{"formula": "La3Se4", "sg": "I-43d", "xc": "MS2", "lattice constant a [Å]": 9.023, "lab value": "a = 9.06 Å (diffraction)"}
{"formula": "L12 PdCu3", "xc": "r2SCAN0", "lattice constant a [Å]": 3.684, "lab value": "a = 3.722 Å (L1_2)"}
{"formula": "rhombohedral lanthanum aluminium oxide", "sg": "R-3c, No. 167", "xc": "HSE06+D3", "lattice constant a [Å]": 5.308, "lattice constant c [Å]": 12.954, "lab value": "a = 5.365, c = 13.111 Å (neutron powder diffraction)"}
{"formula": "MnP-type NiSi", "sg": "Pnma", "xc": "r2SCAN meta-GGA", "lattice constant a [Å]": 5.105, "lattice constant b [Å]": 3.353, "lattice constant c [Å]": 5.559, "lab value": "a = 5.178, b = 3.331 Å (orthorhombic Pnma, Pnma setting, powder XRD, on the paper's own axes)"}
{"formula": "orthorhombic lanthanum indium oxide", "sg": "Pnma, No. 62", "xc": "PBE0", "lattice constant a [Å]": 5.940, "lattice constant b [Å]": 8.239, "lattice constant c [Å]": 5.717, "lab value": "a = 5.933, b = 8.22, c = 5.712 Å (powder XRD, on the paper's own axes)"}
{"formula": "CsErZnSe3", "sg": "Cmcm, No. 63", "xc": "HSE06+D3", "lattice constant a [Å]": 4.052, "lattice constant b [Å]": 15.514, "lattice constant c [Å]": 10.705, "lab value": "a = 4.117, b = 15.816, c = 10.857 Å (153 K, diffraction, on the paper's own axes)"}
{"formula": "BaNd2CuO5", "sg": "P4/mbm", "xc": "r2SCAN0", "lattice constant a [Å]": 6.690, "lattice constant c [Å]": 5.802, "lab value": "a = 6.703, c = 5.819 Å (diffraction)"}
{"formula": "CsCl-type YAg", "xc": "BEEF-vdW", "lattice constant a [Å]": 3.666, "lab value": "a = 3.62 Å (CsCl type, 298 K)"}